DFT results

Task: estimate the PBEsol result for cubic NbCrSrBaO6 (F-43m) (opposite spins on successive (001) layers).
Answer: largest atomic spin magnetic moment 2.527 μB and energy difference ΔE relative to the ferromagnetically initialised solution -85.99 meV per Cr atom

Task: estimate the rMS-RPBEl result for CaScSb2 (I4/mmm) (+3.6% biaxial strain in the (001) plane).
Answer: near-Fermi-level density of states (DOS, window half-width ≈ 0.2 eV) 0.670 states/eV per atom

Q: What does rVV10 give for triclinic C18H10F3NO6S4 (P-1) (at 3 gigapascals) (remark: doubtful)?
A: The effective mass of electrons is 6.18 mₑ.

Task: estimate the r²SCAN result for monoclinic AlMg2NaSeS3 (Cm) ((010) in-plane biaxial strain of +2%, no out-of-plane cell relaxation).
Answer: calculated minimum direct band gap 3.641 eV

Task: estimate the r2SCAN+rVV10 result for trigonal GeSc4Se7 (P-3m1) (under uniaxial strain of +0.75% in the [11-20] direction).
Answer: mean lateral strain ε_lat -0.176 %

Q: What does PBEsol+DMFT give for tetragonal CoCuRbTe2 (I-4m2)?
A: The calculated energy band gap is 1.9 eV.

Task: estimate the r²SCAN result for tetragonal Al6CrTi (P4/mmm).
Answer: near-Fermi-level density of states (DOS, window half-width ≈ 0.2 eV) 0.353 states/eV per atom, spin polarization near EF -26.61 % and largest atomic spin magnetic moment 2.802 μB

Task: estimate the PET-OMAD-S (machine-learned potential) result for rhombohedral Mg3CdBe3S7 (R3m).
Answer: bulk modulus 67 GPa

Task: estimate the PBEsol result for Ru3Rh2Co2 (R-3m).
Answer: total magnetic moment per atom 0.5 μ_B/atom

Q: What does rVV10 give for triclinic C4H4TlI3N2 (P-1) (under uniaxial strain of -1.5% in the [010] direction) (remark: doubtful)?
A: The harmonic mean of the directional hole effective masses is 3.227 mₑ.

Q: What does PBEsol give for germanium-I?
A: The near-Fermi-level density of states (DOS, window half-width ≈ 0.2 eV) is 0.018 states/eV per atom, the G_VRH is 48.00 GPa, the polycrystalline Young's modulus (Hill) is 116.4 GPa, the single-crystal elastic constant C11 is 114.5 GPa, the single-crystal elastic constant C12 is 43.76 GPa and the single-crystal elastic constant C44 is 58.91 GPa.
In experiments on it, the shear modulus is 54.5 GPa (isotropic aggregate from single-crystal data), the Young's modulus is 133 GPa (single crystal, 298 K, whisker, along its axis), the C11 is 128.4 GPa (single crystal, 298 K, adiabatic), the C12 is 48.23 GPa (single crystal, 298 K) and the C44 is 67 GPa (single crystal, 293 K, ultrasonic).

Task: estimate the r2SCAN-L result for Ti2NbVO8 (P2/m) (+1.5% biaxial strain in the (001) plane).
Answer: largest atomic spin magnetic moment 1.683 μB

Q: What does r²SCAN give for rhombohedral caesium lead fluoride?
A: The mean atomic volume is 22 Å³ per atom.
In experiments on it, the volume is 21.84 Å³/atom (diffraction).

Q: What does PBEsol give for orthorhombic CaAsF (Cmcm) (remark: doubtful: the k-mesh, or the interpolation on it, may be too coarse)?
A: The near-Fermi-level density of states (DOS, window half-width ≈ 0.2 eV) is 0.115 states/eV per atom.

Q: What does WC give for tetragonal BaFCl (P4/nmm)?
A: The harmonic mean of the directional hole effective masses is 1.494 mₑ.

Task: estimate the PBEsol result for tetragonal Pt2TaLi (P4/mmm).
Answer: ΔEf -0.6 eV per atom

Task: estimate the r²SCAN result for MgC2 (P42/mnm) (+0.75% biaxial strain in the (110) plane).
Answer: calculated energy band gap 2.9 eV

Task: estimate the rev-vdW-DF2 result for 3R-niobium(IV) sulfide.
Answer: avg. Fermi velocity vF 2.264 10⁵ m/s

Q: What does BEEF-vdW give for Fe6PtNi (Fm-3m) (remark: doubtful: it includes the strain energy of another functional's geometry)?
A: The ΔEf is 0.0 eV per atom.

Task: estimate the rev-vdW-DF2 result for trigonal VHf2S4Te2 (P3m1).
Answer: near-Fermi-level density of states (DOS, window half-width ≈ 0.2 eV) 0.397 states/eV per atom, spin polarization near EF 53.42 % and largest atomic spin magnetic moment 1.277 μB

Task: estimate the HSE12 result for monoclinic Fe2Mn2Sc4Si3Ge (Pm).
Answer: calculated energy band gap 0.0 eV

Task: estimate the PBEsol+DMFT result for triclinic CuY3O6 (P-1).
Answer: largest paramagnetic-state d-shell local moment at long times 0.000 μB and highest instantaneous on-site magnetic moment of the d electrons 0.815 μB

Q: What does HSE06 give for orthorhombic Fe5Co (Amm2)?
A: The calculated energy band gap is 0.0 eV.

Task: estimate the PBEsol result for monoclinic Al4Pt3CoNb4 (Pm) (under uniaxial strain of -2.4% in the [010] direction).
Answer: near-Fermi-level density of states (DOS, window half-width ≈ 0.4 eV) 0.603 states/eV per atom, strain energy per atom 2.068 meV per atom and uniaxial stress (+ tensile, − compressive) -1.734 GPa